First-principles data

tetragonal Ba2TiSnO6 (#123) / WC (remark: doubtful) / conduction-band effective mass 0.66 m0
alpha-Rb2Te (Pnma) / MACE-MPA-0 (machine-learned potential) / atomic volume 47.1 Å³/atom
AlGa2Sb3Se9, 2D slab / GGA-PBEsol (remark: doubtful) / E_vac − E_CBM 5.03 eV
rhombohedral SnSiWO6 (#146) / GGA-PBE / atomic volume 13.3 Å³/atom
AgCu2Al (F-43m) / LDA / DOS within ~0.2 eV of EF 0.254 states/eV per atom / avg. Fermi velocity vF 12.83 10⁵ m/s
orthorhombic Cs2Pb2Cl3IBr2 (#25), (001) biaxial strain, ε = +2% / PBEsol0 / theoretical min. direct gap 2.948 eV
fluorite-type PtAl2 (#225), +2% biaxial (001) strain at constant perpendicular cell length / MACE-MPA-0 (machine-learned potential) / wavenumber of the lowest-lying optical phonon at the Brillouin zone centre (negative if imaginary) 202.9 1/cm
orthorhombic Mo2VReS8 (#25), (010) biaxial strain, ε = +3% / LDA / atomic volume 17.1 Å³/atom
Pd3Fe (Pm-3m), on the lattice of Ni3Fe / EAM (force field) / longitudinal wave velocity of the polycrystalline aggregate 6.707 km/s / polycrystalline shear wave velocity 2.639 km/s / elastic Debye temperature θD 399.2 K
rock-salt HfN / SevenNet-l3i5 (machine-learned potential) / atomic volume 11.7 Å³/atom; vs observed: volume = 11.53 Å³/atom (diffraction)
orthorhombic TiWO5 (#31), +1.5% shear deformation between [010] and [100] / MACE-MPA-0 (machine-learned potential) / strain-induced change in total energy 0.593 meV atom⁻¹ / shear stress τ 0.926 GPa
hexagonal MoReTe4 (#187) / PBE+D3(BJ) / cell parameter a 3.536 angstrom / lattice parameter c 13.41 angstrom / density 9.062 g/cm³ / mean nearest-neighbour distance 2.706 angstrom
orthorhombic MoFe (#65) / EAM (force field) / atomic volume 13.7 Å³/atom
monoclinic Sn4S2SeTe (#6), (100) biaxial strain, ε = +1% / PBE0@PBE / theoretical energy gap 1.52 eV
rhombohedral TiSn3S8 (#166), +3% strain along the [11-20] axis, no transverse cell relaxation / HSE06 / theoretical energy gap 1.21 eV
h-WO3 (#191) / r²SCAN / C33 609.5 GPa / C44 63.63 GPa / Poisson's ratio (Hill) 0.241 / longitudinal wave velocity of the polycrystalline aggregate 7.458 km/s / polycrystalline shear wave velocity 4.357 km/s / elastic Debye temperature θD 582.4 K; vs observed: WO3 (phase not stated): Debye temperature = 380 K (1 to 55 K, calorimetric, heat capacity)